Formula  Space group  System  Method  Remark  Result  lab value
Ba3Ge4  Immm  at 6 GPa  PET-OMAD-S (machine-learned potential)  -  volume 26.1 Å³ per atom  Ba3Ge4 (Cmmm) at ambient pressure: volume 31.12 Å³/atom (diffraction)
NiAs-type IrSn  P63/mmc  -  MS-B86bl  -  density of states within about 0.4 eV of the Fermi level 0.436 states/eV per atom  -
RuCaC  P4/nmm  at 1.5 GPa  r2SCAN meta-GGA  -  lattice constant a 3.737 Å; lattice constant c 7.961 Å; density 4.575 g/cm³; mean distance to the nearest neighbour 2.386 Å; shortest distance from Ca to its first shell of neighbours 3.030 Å; longest distance from Ca to its first shell of neighbours 3.262 Å  -
C8H10N2O3  Cc  at 4 GPa  DD-r²SCANH  -  calculated smallest direct gap 4.509 eV  -
C7H5NS5  P-1  -  HSE06+D3(BJ)  doubtful: it includes the strain energy of another functional's geometry  formation energy 0.10 eV per atom  -
Pt6CoCr  P4mm  -2% biaxial strain in the (001) plane  DFT (PBEsol)  -  net magnetic moment 0.00 μB per atom  -
IrAg7  Fm-3m  -  SevenNet-l3i5 (machine-learned potential)  -  bulk modulus 113 GPa  -
orthorhombic tridymite (SiO2)  C2221  +1.8% shear strain between [001] and [100]  DFT (PBEsol)  -  calculated band gap 5.60 eV  unstrained SiO2 (amorphous, fused silica): band gap 9.0 eV (298 K)
AgScBaSe3  P21/m  -  HSE06 hybrid DFT  -  calculated smallest direct gap 1.603 eV  -
Al4Ga4TeSe7  P3m1  +0.75% biaxial strain in the (0001) plane  PET-MAD-S 1.6+D3(BJ) (machine-learned potential)  -  energy relative to the unstrained cell 1.012 meV/atom; mean in-plane stress, positive in tension 0.843 GPa  -
Ba3NiRu2Ir3As6  F222  -1.2% biaxial strain in the (100) plane  HISS  -  density of states within about 0.4 eV of the Fermi level 0.409 states/eV per atom  -
Nb5Si3  I4/mcm  +1.5% uniaxial strain along [100]  DFT (PBEsol)  -  density of states within about 0.4 eV of the Fermi level 0.435 states/eV per atom; energy relative to the unstrained cell 3.740 meV/atom; uniaxial stress, positive in tension 4.991 GPa  -
Al5CuPt4  P4/mmm  -  rev-vdW-DF2  doubtful  reflectance at 589 nm 62.45 %; refractive index at 589 nm 2.102; extinction coefficient at 589 nm 3.574  -
K2PbGe2Te4  C2/m  -  r2SCAN meta-GGA  -  volume 33.7 Å³ per atom  -
CaGa2SSe3  P1  -  DFT (PBEsol)  -  calculated smallest direct gap 2.308 eV  -
In4As3  R-3m  at 4 GPa  DFT (PBEsol)  -  density of states within about 0.2 eV of the Fermi level 0.444 states/eV per atom  -